- GaAuNi2 [#123]: LDA (remark: without LO-TO splitting) ω_max(Γ) 251 cm-1
- Hf2ZrCaO7 [#5], +1% isotropic strain within the (001) plane: PET-MAD-S 1.6 (machine-learned potential) (remark: without LO-TO splitting) ω_max(Γ) 831 cm-1
- Sc2SiGeSe6 [R3], -1.5% biaxial strain in the (0001) plane: MACE-MPA-0+D3(BJ) (machine-learned potential) (remark: without LO-TO splitting) ω_max(Γ) 448 cm-1
- SnIn2Sr3Ge [#44]: HSE06 (remark: without LO-TO splitting) ω_max(Γ) 194 cm-1
- NaRhF6 [R-3]: PBEsol (remark: without LO-TO splitting) ω_max(Γ) 631 cm-1
- AlPtIrMn [#216]: HSE06 (remark: without LO-TO splitting) ω_max(Γ) 286 cm-1
- VNbTa4N6 [#174]: PBEsol (remark: without LO-TO splitting) ω_max(Γ) 719 cm-1
- rock-salt GaN [#225], uniaxial [001] strain of -1%: r2SCAN (remark: without LO-TO splitting) ω_max(Γ) 313 cm-1 [measured: unstrained GaN (F-43m): highest zone-centre phonon 552 cm⁻¹]
- TaVGa [Imma], -0.5% biaxial strain in the (100) plane: HSE06 (remark: without LO-TO splitting) ω_max(Γ) 411 cm-1
- AlZnCuSc [#216]: PET-OMAD-S (machine-learned potential) (remark: without LO-TO splitting) ω_max(Γ) 266 cm-1
- WCd2MgO6 [#146]: HSE06 (remark: without LO-TO splitting) ω_max(Γ) 834 cm-1
- Zr2SiAsTe2 [#115], +2.25% isotropic strain within the (001) plane: r2SCAN+D3(BJ) (remark: without LO-TO splitting) ω_max(Γ) 342 cm-1
- W2VNb [#225]: MACE-MPA-0 (machine-learned potential) (remark: without LO-TO splitting) ω_max(Γ) 250 cm-1
- PNO [#24], uniaxial [100] strain of +0.8%: r2SCAN (remark: without LO-TO splitting) ω_max(Γ) 1286 cm-1
- PdSe6Br2 [P-1]: r2SCAN+rVV10 (remark: without LO-TO splitting) ω_max(Γ) 275 cm-1
- Au8La2SrBa [#71]: PBEsol (remark: without LO-TO splitting) ω_max(Γ) 135 cm-1
- AlZn2RbS4 [#121]: PBEsol (remark: without LO-TO splitting) ω_max(Γ) 455 cm-1
- SnCdRhRu [#216], keeping the RuRhZnSn lattice: HISS (remark: without LO-TO splitting) ω_max(Γ) 246 cm-1
- dolomite-type BaB2SnO6, -1.5% isotropic strain within the (0001) plane: PBEsol (remark: without LO-TO splitting) ω_max(Γ) 1237 cm-1
- SnCuAuZr [#216]: MACE-MPA-0 (machine-learned potential) (remark: without LO-TO splitting) ω_max(Γ) 138 cm-1
- Y2TiNbGe2 [P-4m2]: PBEsol (remark: without LO-TO splitting) ω_max(Γ) 278 cm-1
- L12 Pt3Hf [#221], -0.75% isotropic strain within the (001) plane: HSE06 (remark: without LO-TO splitting) ω_max(Γ) 172 cm-1
- AuCu7 [Fm-3m]: EAM (force field) (remark: without LO-TO splitting) ω_max(Γ) 248 cm-1
- TiSe3 [P21/m], +3.6% shear strain between [010] and [100]: rVV10 (remark: without LO-TO splitting) ω_max(Γ) 308 cm-1
- ferroelectric NbLiO3, under +1.2% shear between [0001] and [1-100]: r2SCAN (remark: without LO-TO splitting) ω_max(Γ) 889 cm-1 [measured: unstrained NbLiO3 (R-3): highest zone-centre phonon 738 cm⁻¹ (powder, Raman scattering)]
- La2MgGeO6 [#148], +3% [11-20] uniaxial strain, lateral dimensions fixed: PBEsol (remark: without LO-TO splitting) ω_max(Γ) 672 cm-1
- AlPtMg2 [#194]: SevenNet-0 (machine-learned potential) (remark: without LO-TO splitting) ω_max(Γ) 297 cm-1
- Al2S2ClBr [#8]: r2SCAN+D3(BJ) (remark: without LO-TO splitting) ω_max(Γ) 565 cm-1
- InHCl [#139]: HISS (remark: without LO-TO splitting) ω_max(Γ) 4465 cm-1
- In2AgS3I [#8]: MACE-MPA-0+D3(BJ) (machine-learned potential) (remark: without LO-TO splitting) ω_max(Γ) 315 cm-1
- W2TiTa [#44]: MACE-MPA-0 (machine-learned potential) (remark: without LO-TO splitting) ω_max(Γ) 255 cm-1
- VAg3Te4 [#215], -2% isotropic strain within the (110) plane: PBEsol (remark: without LO-TO splitting) ω_max(Γ) 258 cm-1